DFT results

Task: estimate the PBEsol result for GeSiCSn [Pmn21].
Answer: atomic volume 18.2 Å3/atom

Task: estimate the PBE result for PrCrC4 [Cmmm].
Answer: atomic volume 12.1 Å3/atom

Q: What does LDA give for Cd4S2TeSe [P1] (remark: doubtful: it includes the strain energy of another functional's geometry)?
A: The E_rel (reference: Pm ordering, 46% unlike pairs) is 5.305 meV atom⁻¹.

Task: estimate the PBEsol result for La2WO6 [I-42m] (+1% biaxial strain in the (001) plane).
Answer: atomic volume 16.5 Å3/atom
When unstrained La2WO6 (Pmn21) is measured, the volume is 15.04 Å³/atom (298 K, diffraction).

Q: What does r2SCAN+D3(BJ) give for AsSbSe2Te [P2/m]?
A: The calculated min. direct gap is 0.309 eV.

Task: estimate the MACE-MPA-0 (machine-learned potential) result for antifluorite Rh2P.
Answer: incompressibility 234 GPa

Q: What does HSEsol give for BaSrZrTiO6 [P4/nmm] (remark: doubtful: it includes the strain energy of another functional's geometry)?
A: The total energy with respect to the F-43m-ordered phase is -4.161 meV atom⁻¹.

Q: What does MACE-MPA-0+D3(BJ) (machine-learned potential) give for La2YScO6 [P3m1]?
A: The atomic volume is 14.1 Å3/atom.

Q: What does PBE give for Cs4PdNiAs4 [C2/m] (remark: doubtful: it includes the strain energy of another functional's geometry)?
A: The formation energy is -0.46 eV/atom.

Task: estimate the r2SCAN result for wurtzite CdO [P63mc].
Answer: calculated min. direct gap 0.151 eV
Experimentally, CdO (Fm-3m) has a smallest direct gap of 2.22 eV (polycrystal, optical, degenerate n-type, annealed at 800 C, Burstein-shifted, photocurrent spectroscopy).

Q: What does TPSS give for SnGePb14 [P-4m2]?
A: The calculated band-gap energy is 0.00 eV.

Q: What does r2SCAN give for a two-dimensional structure of TlI (+1.5% biaxial strain in its plane)?
A: The mean NN distance is 3.275 Å, the thickness between the outermost atoms is 3.414 Å, the shortest Tl–neighbor distance in the first coordination shell is 3.275 Å and the distance from Tl to its farthest first-shell neighbor is 3.565 Å.